- orthorhombic ordered Ga0.4Al0.6As0.6Sb0.4 [Imm2]: GGA-PBEsol E_f -0.25 eV/atom
- B19 VPt [Pmma]: r2SCAN meta-GGA E_f -0.60 eV/atom
- rhombohedral bismuth iron oxide [R-3c]: HSE06 hybrid DFT E_f -1.30 eV/atom
- orthorhombic TiRu3RhAl3 [Amm2]: MACE-MPA-0 (machine-learned potential) E_f -0.84 eV/atom
- rhombohedral InBSb2 [R3m]: HSE06 hybrid DFT E_f 0.32 eV/atom
- rhombohedral SrAu2Cd [R-3m]: DFT-LDA E_f -0.53 eV/atom
- monoclinic La4Ni3PtZn2 [Cm]: GGA-PBEsol E_f -0.48 eV/atom
- FeCoPt2Ni4 [C222]: PET-OMat-S (machine-learned potential) E_f -0.12 eV/atom
- Sr2AgMg [Amm2]: TPSS (remark: doubtful: it includes the strain energy of another functional's geometry) E_f -0.11 eV/atom
- cubic AgAlC4N4 [P-43m]: PET-OMat-S (machine-learned potential) E_f 0.19 eV/atom
- triclinic LiFeCl6 [P-1]: optPBE-vdW (remark: doubtful: it includes the strain energy of another functional's geometry) E_f -0.95 eV/atom
- Y2GeC [R-3m]: HSE06 hybrid DFT E_f -0.59 eV/atom
- trigonal Ta2Ti4C3 [P3m1]: r2SCAN-L (remark: doubtful: it includes the strain energy of another functional's geometry) E_f -0.68 eV/atom
- hexagonal TaIrGe [P-6m2]: vdW-DF-cx E_f -0.52 eV/atom
- rhombohedral ZnAg [R-3m]: RPA@r2SCAN E_f -0.05 eV/atom; vs experiment: ZnAg (Pm-3m): formation enthalpy -13 kJ/mol
- trigonal ordered Mg0.25Hg0.125Zn0.625S [P3m1]: DFT-LDA (remark: doubtful: it includes the strain energy of another functional's geometry) E_f -0.94 eV/atom